Computed values

With GGA-PBE, we obtain for Ni2Y (Fd-3m, #227) a compression modulus of 128 GPa.
Calculations on Ca2AuGe (Amm2, #38) with GGA-PBEsol yield a ρ_calc of 5.996 g/cc, a mean nearest-neighbor separation of 2.910 Å, a lattice parameter a of 4.514 Å, a b of 3.874 Å, a cell parameter along the c axis of 11.08 Å and a mean bond length between the Au site and its 9 nearest neighbours of 3.016 Å.
Calculations on K4Cd2CS2 (P4/mmm, #123) with PET-MAD-S 1.6 (machine-learned potential) yield an elastic stiffness coefficient c11 of 31.82 GPa, an elastic stiffness coefficient c12 of 16.50 GPa, an elastic stiffness coefficient c13 of 14.03 GPa, an elastic stiffness coefficient c33 of 38.78 GPa and an elastic stiffness coefficient c44 of 4.03 GPa.
With GFN1-xTB (tight binding), we obtain for a sheet of WS2 (-0.5% biaxial strain in its plane) a harmonic mean of the directional hole effective masses of 0.673 m0, a strain energy per atom of 0.657 meV atom⁻¹ and an average in-plane stress σ_2D (+ tensile, − compressive) of -0.714 N/m.
Calculations on a sheet of NiSBr with LDA yield a N(E) within ~0.2 eV of E_F of 0.634 states/eV per atom.
With GGA-PBE, we obtain for LiSc2Ga2 (P4/mbm, #127) (-2.4% biaxial strain parallel to (100)) a theoretical electronic band gap of 0.00 eV.
Calculations on InGaO3 (R32) (-1% biaxial strain in the (11-20) plane) with PET-OMAD-S (machine-learned potential) yield an atomic volume of 11.1 Å³/atom. Measurements on unstrained InGaO3 (P63/mmc) find a volume of 11.42 Å³/atom (diffraction).
With SevenNet-l3i5 (machine-learned potential), we obtain for ordered W0.5Mo0.5N (Imm2, #44) (-0.5% [100] uniaxial strain) a strain energy per atom of 0.295 meV atom⁻¹ and a uniaxial stress σ (positive in tension) of -1.823 GPa.
With LDA, we obtain for cubic SrTiO3 (+1% [001] uniaxial strain) a CBM effective mass of 0.55 m0. When SrTiO3 (Pm-3m) is measured, the electron mass is 1.8 mₑ (roughly, a density-of-states mass, at light doping, below 9 K, from the electronic specific heat, on Nb-doped single crystals).
With GGA-PBE, we obtain for WTi4C5 (R-3m, #166) (+1.2% [0001] uniaxial strain) a theoretical electronic band gap of 0.00 eV.
With GGA-PBEsol, we obtain for W2MoO9 (Cmmm, #65) an isotropic shear modulus μ (Hill approximation) of 113.1 GPa, a modulus of elasticity (Hill average) of 280.6 GPa, an isotropic Poisson ratio (VRH) of 0.241, a longitudinal sound speed in the polycrystalline material of 7.690 km s⁻¹ and an isotropic aggregate V_S of 4.494 km s⁻¹.
Calculations on VO2 (I4/m, #87) (under 5 GPa pressure) with GGA-PBE (remark: doubtful: the average over energy may be far from the value at the Fermi level itself, and can even change the other way) yield a N(E) within ~0.4 eV of E_F of 0.456 states/eV per atom and a spin polarisation of the electronic states near the Fermi level of 88.82 %.
Calculations on wurtzite BP (P63mc) (at 2.5 GPa) with GFN1-xTB (tight binding) yield an atomic volume of 11.8 Å³/atom. Experimentally, BP (F-43m) at ambient pressure has a volume of 11.68 Å³/atom (diffraction).
Calculations on LiZn3B (P6/mmm, #191) (under 3 GPa pressure) with GGA-PBE yield an atomic volume of 13.3 Å³/atom.
With revPBE, we obtain for wurtzite CdTe (P63mc, #186) (+1% biaxial strain parallel to (0001)) a strain energy per atom of 1.330 meV atom⁻¹ and an average in-plane stress (σ_xx + σ_yy)/2 (tensile > 0) of 0.528 GPa.
Calculations on ReSnS2Te2 (Imm2, #44) with LAK yield a N(E) within ~0.4 eV of E_F of 0.282 states/eV per atom.
Calculations on GeSi2O6 (C222, #21) (in the SnSi2O6 lattice) with LDA yield a mean nearest-neighbor separation of 1.657 Å and a mean bond length between the Ge site and its 4 nearest neighbours of 1.762 Å.
With PET-MAD-S 1.6 (machine-learned potential), we obtain for TiSiC2 (P63mc) (-3% biaxial strain in the (0001) plane) an atomic volume of 11.3 Å³/atom.
Calculations on ordered Ga0.5Al0.5As (P1, #1) (Cm configuration) with GGA-PBEsol (remark: doubtful: it relaxed to a cell whose proportions differ from the given one's by over 8%) yield an atomic volume of 22.8 Å³/atom.
Calculations on TiLi2Al (Fm-3m) with WC yield a N(E) within ~0.2 eV of E_F of 0.571 states/eV per atom and a mean magnitude of the group velocity on the Fermi surface of 3.406 10⁵ m/s.
Calculations on PtNi7 (C2/m, #12) with LDA yield a N(E) within ~0.2 eV of E_F of 1.681 states/eV per atom, a spin polarisation of the electronic states near the Fermi level of -71.32 % and a maximum site-projected spin moment of 0.673 μB.
Calculations on Pt2BeAg (Fm-3m) with GGA-PBEsol (remark: doubtful) yield a N(E) within ~0.2 eV of E_F of 0.181 states/eV per atom.
Calculations on fluorite-type LuH2 (Fm-3m, #225) (+0.5% biaxial strain parallel to (111)) with GGA-PBEsol yield a N(E) within ~0.2 eV of E_F of 0.193 states/eV per atom, a mean magnitude of the group velocity on the Fermi surface of 7.167 10⁵ m/s, a strain energy per atom of 0.268 meV atom⁻¹ and an average in-plane stress (σ_xx + σ_yy)/2 (tensile > 0) of 1.140 GPa.
With GGA-PBEsol, we obtain for Cd5HgS3Se3 (Cm, #8) (+3% (001) biaxial strain, out-of-plane dimension fixed) a harmonic mean of the directional hole effective masses of 0.135 m0 and an average in-plane stress (σ_xx + σ_yy)/2 (tensile > 0) of 3.216 GPa.
With Stillinger-Weber (force field), we obtain for ordered Cd0.75Hg0.25Se (P-43m, #215) an atomic volume of 27.8 Å³/atom.
With PET-OMAD-S (machine-learned potential), we obtain for Ta2Mo (P-3m1, #164) a compression modulus of 202 GPa.
With GGA-PBE, we obtain for a two-dimensional structure of Pb3GeSSe7 (remark: doubtful) a work function φ of 5.79 eV.
Calculations on Sr2TiSnO6 (P4/mmm, #123) with HSE yield a theoretical electronic band gap of 3.29 eV.
With GGA-PBEsol, we obtain for Na4CdTl3 (P-4m2, #115) a theoretical electronic band gap of 0.00 eV.
Calculations on TlGaSSe (P-6m2, #187) with PBE+D3(BJ) yield an atomic volume of 26.0 Å³/atom.
Calculations on PbSnSSe (Pmm2, #25) ([010]–[100] shear strain: +1.5%) with GGA-PBEsol yield a mean nearest-neighbor separation of 2.861 Å, a minimum distance from S to its nearest neighbors of 2.754 Å and a first-shell S bond distance (max.) of 3.252 Å.
Calculations on AlPS4 (I222, #23) (+2.4% (001) biaxial strain, out-of-plane dimension fixed) with r2SCAN+D3(BJ) yield a min. optical phonon freq. at Γ (imag. as negative) of 66.89 cm⁻¹.